[SCAN] RbAu3PI [P3m1]: computed band gap = 0.22 eV
[PBE] ordered Cd0.5Mg0.5Te [P3m1, no. 156], -1.6% biaxial strain parallel to (0001): computed band gap = 1.41 eV
[PET-OMat-S (machine-learned potential)] Tl2ZnI4 [P2_1, no. 4]: formation energy from the elements = -0.78 eV per atom
[PBE] KMgLaMoO6 [F-43m, no. 216]: volume = 12.5 Å³ per atom
[vdW-DF2] MgCoO2 [P3m1, no. 156] (remark: not the ground state): maximum atom-resolved spin moment = 2.583 μB
[AM05] FeCoB2 [I-4m2, no. 119]: magnetic moment per atom = 0.38 μB/atom
[PBEsol] PdNiGeSi [Pm], +4.5% biaxial strain in the (001) plane, other dimensions held: average nearest-neighbour interatomic distance = 2.419 Å, shortest Ni–neighbor distance in the first coordination shell = 2.421 Å, longest Ni–neighbour distance in the first coordination sphere = 3.006 Å
[r2SCAN] Li2VNbO6 [R3] (remark: doubtful): electron effective mass m* = 2.24 mₑ
[r2SCAN] hexagonal BN: computed min. direct gap = 4.186 eV; vs lab value: BN (hexagonal (h-BN), P63/mmc): smallest direct gap 6.4 eV (film, 300 K, photocurrent spectroscopy)
[PET-OMat-S (machine-learned potential)] L12 ScPd3: incompressibility = 141 GPa
[PBE] LiCuB2C2 [P-3m1, no. 164]: density ρ = 4.055 g/cm³, average nearest-neighbour interatomic distance = 1.857 Å, a-axis length = 2.753 Å, length of lattice vector c = 7.245 Å, Cu-site bond length averaged over the 18 nearest neighbours = 2.562 Å
[PET-OMat-S+D3(BJ) (machine-learned potential)] LaAsO4 [I4_1/amd, no. 141]: lowest Γ-point phonon frequency excluding acoustic modes (imaginary reported as negative) = 86.55 cm⁻¹
[PBEsol] Au3Hg2 [C2/m] (remark: without LO-TO splitting): ω_max(Γ) = 142 cm⁻¹
[MACE-MPA-0 (machine-learned potential)] MoAl2 [I4/mmm, no. 139] (remark: doubtful: the cell is unstable against strain in DFT): elastic modulus C11 = 103.2 GPa, elastic modulus C12 = 192.4 GPa, elastic modulus C13 = 114.7 GPa, elastic modulus C33 = 246.0 GPa, elastic modulus C44 = 83.17 GPa
[PBE] SnGe2Si3N8 [Pm, no. 6]: shortest Sn–neighbor distance in the first coordination shell = 1.976 Å, longest Sn–neighbour distance in the first coordination sphere = 2.026 Å
[r2SCAN] hcp Fe: volume = 9.9 Å³ per atom; vs lab value: Fe (Im-3m): volume 11.78 Å³/atom (298 K, diffraction)